- Mo3O6(BO3)2 [Cm]: HSE06 calculated least direct gap 3.54 eV
- Ba2Sr4N3H3 [C2/m]: DD-r²SCANH with spin-orbit coupling excess of the least direct gap over the band gap by DD-r2SCANH 0.07 eV
- NaNbO3 [R3c], start: r²SCAN: GW (G₀W₀@r²SCAN) calculated band gap 4.60 eV; vs lab value: NaNbO3 (perovskite, Pbcm): band gap 3.3 eV
- Nb2O3BrCl3 [Pna21]: HSE06 calculated band gap 3.21 eV
- B8 barium oxide: r2SCAN (remark: without LO-TO splitting) highest zone-center phonon frequency 432 cm-1; vs lab value: BaO (Fm-3m): highest zone-centre phonon 146 cm⁻¹ (infrared TO mode)
- CdF2·2H2O [C2/m]: r²SCAN+D4 calculated band gap 4.54 eV
- LuAgTe2 [R-3m]: HSE06 calculated band gap 1.45 eV
- RuOsAu3Al3 [P4mm]: PBEsol density 13.52 g/cm³, states at Fermi level 0.39 per eV per atom
- ordered CsSn0.5Ge0.5I3 [Amm2]: r²SCAN+rVV10 volume 44.6 Å³/atom
- zirconium vanadate [Pnnm]: r2SCAN net magnetic moment 0.00 μB/atom
- Na2Tl2SiTe4 [C2/c]: r²SCAN+rVV10 calculated least direct gap 1.54 eV
- SrPbI4 [Pmc2_1]: r²SCAN+rVV10 lowest optical vibration 26 cm⁻¹, top vibration frequency 149 cm⁻¹
- Ba3Ir4Pb4 [I-43m]: PBEsol volume 26.2 Å³/atom
- cesium hexachloroplumbate(IV) [Fm-3m]: HSE06 calculated least direct gap 2.44 eV
- KSn2As2 [R-3m]: r2SCAN formation energy -0.35 eV/atom
- BaAuH [P4/nmm]: HSE06 calculated band gap 1.04 eV
- MoO3 [P31c]: HSE06 calculated band gap 3.70 eV; vs lab value: MoO3 (orthorhombic alpha-MoO3, Pnma): band gap 3.2 eV
- lead sulfate [I4_1/a]: PBEsol net magnetic moment 0.00 μB/atom
- corundum-type indium oxide: r²SCAN with independent particles and G0W0's gap electronic permittivity by independent particles 3.97; vs lab value: In2O3 (Ia-3): electronic permittivity 4.08 (single crystal)
- Dion–Jacobson rubidium calcium niobate: r2SCAN (remark: or more) electron mass in the heaviest direction 50 mₑ, hole mass in the heaviest direction 50 mₑ
- SbI2Cl [Immm]: optB88-vdW density 4.52 g/cm³
- Tl5S2I [I4/mcm]: r²SCAN+rVV10 hole mass in the heaviest direction 0.47 mₑ, holes' distance to the next band at their edge 0.93 eV, electrons' least distance to the next band, among the states near their edge 0.08 eV, holes' least distance to the next band, among the states near their edge 0.03 eV, mean mass of the heavier carrier 0.43 mₑ
- Rb2(NO3)Cl [R3m]: PBEsol calculated band gap 3.05 eV
- Ac2CCl2 [R-3m]: r²SCAN+D4 holes' least distance to the next band, among the states near their edge 0.18 eV, hole mass in the lightest direction 1.41 mₑ, holes' distance to the next band at their edge 0.26 eV, mean electron mass within the layers 0.48 mₑ